Simulation summary

r2SCAN+rVV10 run on ThAs₃N in P2₁/m, monoclinic finished: atomic volume = 22.1 Å³/atom
r2SCAN meta-GGA run on AgFeCl₃ in R3̄, rhombohedral finished: atomic volume = 21.8 Å³/atom
r2SCAN meta-GGA run on LiMg₂Zn₃Be₃ScSe₁₀ in Pm, monoclinic finished: atomic volume = 21.1 Å³/atom
DFT (PBEsol) run on Li₂LaSi₂C in I4/mmm, tetragonal finished: atomic volume = 17.4 Å³/atom
r2SCAN meta-GGA run on MgSiO₃ ilmenite finished: atomic volume = 8.8 Å³/atom; vs experimental value: volume = 8.75 Å³/atom (diffraction)
r2SCAN+U run on NaCo₇F₁₆ in C2, monoclinic finished: atomic volume = 11.7 Å³/atom
r2SCAN meta-GGA run on Mn₃TiN₄ in I4/mmm, tetragonal finished: atomic volume = 9.4 Å³/atom
r2SCAN meta-GGA run on V₅B₂HS in I4/mcm, tetragonal finished: atomic volume = 9.6 Å³/atom
DFT (PBEsol) run on IrTa₃W₂CN₃ in Pmm2, orthorhombic finished: atomic volume = 11.4 Å³/atom
r2SCAN meta-GGA run on AlOF in Pmn2₁, orthorhombic finished: atomic volume = 9.3 Å³/atom
r2SCAN+rVV10 run on Cs₂NiTe₂S in P1, triclinic finished: atomic volume = 34.1 Å³/atom
r2SCAN meta-GGA run on CdZnHf₄N₃ in P6₃mc, hexagonal finished: atomic volume = 14.4 Å³/atom
DFT (PBEsol) run on NaSr₂CrO₄(SO₄)(OH) in P3₁21, trigonal finished: atomic volume = 13.2 Å³/atom
r2SCAN meta-GGA run on NdNiAl in Pnma finished: atomic volume = 19.2 Å³/atom
r2SCAN meta-GGA run on MgHfW₃O₁₂ in P2₁3, cubic finished: atomic volume = 19.2 Å³/atom
r2SCAN+U run on SrCu₂Mo₂O₈ in P1̄, triclinic, without spin polarization finished: atomic volume = 13.6 Å³/atom